Calculated properties

LiO8V5 in Pmna, No. 53 by r2SCAN meta-GGA => calculated band gap 0.36 eV
orthorhombic germanium(II) selenide by HSE06 hybrid DFT => calculated minimum vertical gap between the valence and conduction bands 0.33 eV; vs measured: smallest direct gap = 1.21 eV (orthorhombic layered, 300 K, photoreflectance)